Computed values

Compound; Symmetry; Case; Theory; Remark; Result; experiment
CCr2Rh2; R-3m; -; PBEsol; -; volume 11.0 Å³ per atom; -
TiAl3-type Pd3In; I4/mmm; Li substituting for In, 1 in 8; r2SCAN+SOC; -; density of states within about 0.4 eV of the Fermi level 0.608 states/eV per atom; -
C2Mo2V; R-3m; -; mBEEF; doubtful: it includes the strain energy of another functional's geometry; formation energy -0.21 eV per atom; -
Sc2Cu2Sn; P4/mbm; (101) surface, 9.3 Å film; HSE06; -; density of states within about 0.2 eV of the Fermi level 0.440 states/eV per atom; -
Ru5Ta2W; Fmm2; -; HSE06; -; formation energy -0.21 eV per atom; -
AlP3Si (1 0 0) surface; Pnma; d_slab = 5.9 Å; WC; doubtful: it includes the strain energy of another functional's geometry; surface energy 0.62 J/m²; -
NSc2 (0 0 1) surface; I41/amd; d_slab = 11.8 Å; LDA; -; computed band gap 0.00 eV; -
orthorhombic PtSi; Pnma; Cu(Pt) defect, 1 out of 16; PET-OMat-S (machine-learned potential); -; substitution energy 1.51 eV; -
AsBaHMg; P4/nmm; -; BEEF-vdW; -; lowest optical phonon at the zone centre (negative if imaginary) 64.61 cm⁻¹; -
Cs2MoO2S2; C2/c; -; HSE06; -; shortest distance between two atoms 1.736 Å; -
Hf3Zn2In; -; (101) film, about 12 Å thick ({301} on the underlying tetragonal axes), with Ag for the outermost Zn; PBEsol; -; work function 4.02 eV; -
TlSe-type InTe2Tl; -; -; PBEsol; -; "lattice constant a 8.377 Å; lattice constant c 7.110 Å; density 7.647 g/cm³; mean distance to the nearest neighbour 3.001 Å; shortest distance between two atoms 2.821 Å"; a = 8.494, c = 7.181 Å (diffraction)
Rb2KNb3O9; P3m1; -; r²SCAN; -; "shear modulus (Hill average) 31.52 GPa; Young's modulus (Hill average) 85.96 GPa; elastic constant C11 213.2 GPa; elastic constant C12 71.61 GPa; elastic constant C13 41.51 GPa; elastic constant C33 212.6 GPa"; -
AsTiZr; I4/mmm; -; SCAN+rVV10; -; density of states within about 0.4 eV of the Fermi level 0.559 states/eV per atom; -
CaO6Rh2; P-31m; neutral V(Rh) defect, periodic cell with 27 atoms; HSE06; -; "density of states within about 0.4 eV of the Fermi level 0.019 states/eV per atom; net spin moment of the cell 15 μB; largest spin moment on one atom 1.195 μB"; -
Ca2Pd2In; C2/c; -; PBEsol; -; formation energy -0.71 eV per atom; -